- ThTl2Cl6 in Fm-3m: HSE06 theoretical electronic band gap 5.16 eV
- zinc telluride in P6_422: r²SCAN volume per atom 25.9 Å³/atom; vs measured: ZnTe (F-43m): volume = 28.08 Å³/atom (diffraction)
- YBH4Br2 in C2/c: G₀W₀@r²SCAN theoretical minimum direct gap minus fundamental gap from G0W0, excluding exciton binding 0.15 eV
- ScCr2VO6 in R3: r²SCAN+rVV10 calculated density 4.83 g/cm3, ΔE vs. competing phases 33 meV atom⁻¹, cohesion energy 6.24 eV atom⁻¹
- TlAgCuF5 in C2/c: a study of an altermagnet's splitting in HSE06 (with r²SCAN's k-mesh correction) average altermagnetic spin splitting (HSE06) 0.063 eV
- RuCrO4 in I4_1md: r²SCAN largest site-resolved magnetic moment 2.08 μB, saturation magnetisation μ_0M_s 0.00 T, spin polarization ratio at the Fermi energy (absolute value) 100 %
- NiKF2 in P4/mmm: r²SCAN+U volume per atom 14.8 Å³/atom
- Rb2PdAu2(CN)4 in C2/c: r²SCANh total magnetic moment per atom 0.00 Bohr magnetons per atom
- CdAu in P2_13: r²SCAN total magnetic moment per atom 0.00 Bohr magnetons per atom
- Fe5Li3S8 in Pm: r²SCAN (remark: the magnetic order is undecided) largest site-resolved magnetic moment 3.53 μB, saturation magnetisation μ_0M_s 0.00 T, spin polarization ratio at the Fermi energy (absolute value) 0.0 %, energy of the lowest non-ferromagnetic order relative to the ferromagnetic state -230 meV per magnetic atom
- Rb2GeH6 in Fm-3m: r²SCAN volume per atom 15.3 Å³/atom
- MnCo3F12 in P-1: HSE06 calculated density 3.67 g/cm3